Computed values

Q: What does HSE06 give for YScO3 (yttrium scandate) (R3)?
A: The a-axis lattice constant is 5.647 Å and the unit cell dimension c is 14.73 Å.

Task: estimate the rVV10 result for Ag incorporated on the vanadium sublattice in 1T-vanadium diselenide (P-3m1) (1 out of 9) (remark: doubtful).
Answer: a-axis lattice constant 3.473 Å, unit cell dimension c 5.995 Å, mean dopant-site bond length (CN = 6) 2.646 Å and relative variation of the volume per atom 0.319 %

Q: What does r²SCAN give for Se incorporated on the As sublattice (4-fold site) in Cu4AgCa2As3 (C222) (1 out of 9)?
A: The a-axis lattice constant is 5.849 Å, the b-axis lattice constant is 5.841 Å, the unit cell dimension c is 10.40 Å, the mean dopant-site bond length (CN = 4) is 2.642 Å and the relative variation of the volume per atom is 0.804 %.

Q: What does r²SCAN give for MnN (manganese mononitride) (I4/m)?
A: The a-axis lattice constant is 7.486 Å, the unit cell dimension c is 3.014 Å, the calculated density is 5.423 g/cm^3, the average nearest-neighbour interatomic distance is 1.804 Å and the shortest interatomic distance is 1.804 Å.

Task: estimate the r²SCAN result for Se incorporated on the P sublattice in ZnRbP (P-6m2) (1 out of 12).
Answer: a-axis lattice constant 4.091 Å, unit cell dimension c 5.473 Å, mean dopant-site bond length (CN = 3) 2.563 Å and relative variation of the volume per atom 1.278 %

Task: estimate the r²SCAN result for Ni substituting for Si in Si2CN4 (Aea2) (12.5% Ni).
Answer: a-axis lattice constant 5.523 Å, b-axis lattice constant 13.86 Å, unit cell dimension c 4.901 Å, mean dopant-site bond length (CN = 4) 1.862 Å and relative variation of the volume per atom 1.051 %

Q: What does PBEsol give for TaCrC2 (R-3m)?
A: The a-axis lattice constant is 3.073 Å and the unit cell dimension c is 14.31 Å.

Task: estimate the r²SCAN result for S incorporated on the N sublattice in V4CP2N (P-3m1) (1 out of 4).
Answer: a-axis lattice constant 3.087 Å, unit cell dimension c 10.99 Å, mean dopant-site bond length (CN = 6) 2.399 Å and relative variation of the volume per atom 3.413 %

Task: estimate the r²SCAN result for IrGe2 (Fm-3m).
Answer: a-axis lattice constant 5.918 Å

Q: What does r²SCAN give for Ga incorporated on the In sublattice in wolframite indium niobate (1 out of 4)?
A: The a-axis lattice constant is 4.784 Å, the b-axis lattice constant is 5.757 Å, the unit cell dimension c is 5.106 Å, the mean dopant-site bond length (CN = 6) is 2.037 Å and the relative variation of the volume per atom is -3.110 %.

Task: estimate the r²SCAN result for C incorporated on the P sublattice in V2BaP2 (I4/mmm) (1 out of 10).
Answer: a-axis lattice constant 3.797 Å, unit cell dimension c 13.53 Å, mean dopant-site bond length (CN = 4) 2.022 Å and relative variation of the volume per atom -1.239 %

Q: What does r²SCAN give for La incorporated on the Lu sublattice in TlLu3C (Pm-3m) (1 out of 24)?
A: The a-axis lattice constant is 4.775 Å, the mean dopant-site bond length (CN = 2) is 2.505 Å and the relative variation of the volume per atom is 1.573 %.

Task: estimate the r²SCAN result for As substituting for Te in a sheet of Ga2S2Te (1 in 12).
Answer: a-axis lattice constant 3.640 Å, geometric thickness (center to center of the outermost atoms) 6.623 Å, mean dopant-site bond length (CN = 6) 3.073 Å and ΔA_atom/A_atom -1.197 %

Q: What does r²SCAN give for Ga6InSb7 (P1)?
A: The a-axis lattice constant is 6.192 Å, the b-axis lattice constant is 7.581 Å and the unit cell dimension c is 9.789 Å.

Task: estimate the r²SCAN result for Pb incorporated on the As sublattice in KCsAs2P (Fmmm) (1 out of 12).
Answer: a-axis lattice constant 8.680 Å, b-axis lattice constant 9.957 Å, unit cell dimension c 16.53 Å, mean dopant-site bond length (CN = 2) 2.651 Å and relative variation of the volume per atom 1.824 %

Task: estimate the r²SCAN result for SrCu3 (R-3m).
Answer: a-axis lattice constant 4.176 Å, unit cell dimension c 15.74 Å, calculated density 5.828 g/cm^3, average nearest-neighbour interatomic distance 2.576 Å and shortest interatomic distance 2.438 Å

Task: estimate the r²SCAN result for Co incorporated on the Pt sublattice (next to 6 Zn) in Zn5Pt5La2 (Pmmm) (1 out of 10).
Answer: a-axis lattice constant 4.245 Å, b-axis lattice constant 5.332 Å, unit cell dimension c 9.495 Å, mean dopant-site bond length (CN = 6) 2.585 Å and relative variation of the volume per atom -1.389 %

Task: estimate the r²SCAN result for Sc incorporated on the Ti sublattice in Pt7Ti (C2/m) (1 out of 4).
Answer: a-axis lattice constant 5.555 Å, b-axis lattice constant 5.553 Å, unit cell dimension c 8.389 Å, mean dopant-site bond length (CN = 12) 2.780 Å and relative variation of the volume per atom 0.564 %

Q: What does r²SCAN give for Cu incorporated on the Ta sublattice in A15 AuTa3 (1 out of 24)?
A: The a-axis lattice constant is 5.194 Å, the mean dopant-site bond length (CN = 14) is 3.000 Å and the relative variation of the volume per atom is -0.920 %.

Task: estimate the r²SCAN result for Li substituting for Pt in PtS (P42/mmc) (1 in 16).
Answer: a-axis lattice constant 3.483 Å, unit cell dimension c 6.169 Å, mean dopant-site bond length (CN = 4) 2.381 Å and relative variation of the volume per atom 0.247 %

Task: estimate the r²SCAN result for Au7Pd5 (C2/m).
Answer: a-axis lattice constant 14.68 Å, b-axis lattice constant 2.857 Å, unit cell dimension c 10.62 Å, calculated density 16.11 g/cm^3, average nearest-neighbour interatomic distance 2.815 Å and conventional-cell β 117.8 degrees

Task: estimate the r²SCAN result for Si incorporated on the Ga sublattice (site 6 of 6) in AlGa6P2As5 (Cm) (1 out of 12).
Answer: a-axis lattice constant 17.11 Å, b-axis lattice constant 4.023 Å, unit cell dimension c 9.649 Å, mean dopant-site bond length (CN = 4) 2.385 Å and relative variation of the volume per atom 0.104 %

Task: estimate the r²SCAN result for NiNa2KO2 (I4/mmm) (remark: doubtful: the run may have ended in a false, metastable or unconverged electronic or spin state).
Answer: a-axis lattice constant 4.614 Å and unit cell dimension c 9.079 Å

Task: estimate the HSE06 result for SrBeF4 (P21/c).
Answer: a-axis lattice constant 5.421 Å, b-axis lattice constant 8.201 Å and unit cell dimension c 8.605 Å

Q: What does r²SCAN give for Sn incorporated on the Mg sublattice (next to 3 Ni and 5 Rh) in NiRh3Mg4 (R-3m) (1 out of 16)?
A: The a-axis lattice constant is 4.351 Å, the unit cell dimension c is 21.34 Å, the mean dopant-site bond length (CN = 8) is 2.646 Å and the relative variation of the volume per atom is 0.645 %.

Q: What does r²SCAN give for Ag2AuCa4 (R-3m)?
A: The a-axis lattice constant is 5.166 Å and the unit cell dimension c is 25.29 Å.

Q: What does r²SCAN give for Cd4Pt2Ba (P4_2/mnm)?
A: The a-axis lattice constant is 8.438 Å and the unit cell dimension c is 4.458 Å.
Experiment gives it a = 8.372, c = 4.462 Å (293 K, diffraction).

Q: What does r²SCAN give for Y2CaTe3 (P-3m1)?
A: The a-axis lattice constant is 4.415 Å and the unit cell dimension c is 10.75 Å.

Task: estimate the r²SCAN result for Zn incorporated on the Co sublattice in NiCoY2B2N2 (P-4m2) (1 out of 4).
Answer: a-axis lattice constant 3.474 Å, unit cell dimension c 7.555 Å, mean dopant-site bond length (CN = 4) 2.232 Å and relative variation of the volume per atom 1.381 %

Task: estimate the r²SCAN result for Co incorporated on the Ga sublattice in rock-salt gallium(III) nitride (Co doping level: 6.25%).
Answer: a-axis lattice constant 4.202 Å, mean dopant-site bond length (CN = 6) 2.059 Å and relative variation of the volume per atom -1.027 %

Q: What does HSE06 give for N incorporated on the O sublattice in CsCOF3 (caesium trifluoromethoxide) (P2_1/c) (1 out of 4) (remark: doubtful: two programs disagree under PBEsol)?
A: The a-axis lattice constant is 6.140 Å, the b-axis lattice constant is 7.954 Å, the unit cell dimension c is 9.541 Å and the relative variation of the volume per atom is 1.287 %.

Q: What does r²SCAN give for Na incorporated on the Zn sublattice in chalcopyrite zinc germanium arsenide (1 out of 8)?
A: The a-axis lattice constant is 5.708 Å, the unit cell dimension c is 11.29 Å, the mean dopant-site bond length (CN = 4) is 2.648 Å and the relative variation of the volume per atom is 1.985 %.